Simulation summary

## NbMo5N3 in P3m1
r2SCAN+SOC results
formation energy: -0.39 eV/atom

## NbV4Co5 intermetallic in P4/mmm, no. 123
BEEF-vdW results
volume: 12.3 Å³/atom

## CuAlS2 (copper aluminum sulfide) in P42/m, no. 84
r²SCAN results
volume: 23.6 Å³/atom
observed: CuAlS2 (I-42d): volume = 18.38 Å³/atom (diffraction)

## C6H10N2O4 in Ibam, no. 72, at 4.5 GPa
r2SCAN+D3(BJ) results
lattice constant a: 8.090 Å
lattice constant b: 11.99 Å
lattice constant c: 6.291 Å
density: 1.895 g/cm³
mean distance to the nearest neighbour: 1.123 Å
shortest distance from H to its first shell of neighbours: 1.030 Å
observed: C6H10N2O4 (Ibam): a = 8.251, b = 12.409, c = 7.026 Å (293 K, diffraction, on the paper's own axes)

## AgCdPS4 in I-4, no. 82
r²SCAN results
formation energy: -0.45 eV/atom

## YPd5Al2 intermetallic in I4/mmm, no. 139
HSE06 results
density of states within about 0.2 eV of the Fermi level: 0.203 states/eV per atom

## ordered Ga0.4Sc0.6N in C2/m, no. 12, (010)-plane biaxial strain: +1%
LAK results
computed smallest direct gap: 2.196 eV

## Hf7AlC2N2 in Pmm2, +3% biaxial strain in the (001) plane
WC results
density of states within about 0.4 eV of the Fermi level: 0.512 states/eV per atom